In the lab, InSb (F-43m) shows a volume of 33.85 Å³/atom (diffraction). We ran B3LYP on indium(III) antimonide-I and found that its volume is 37.0 A^3/atom.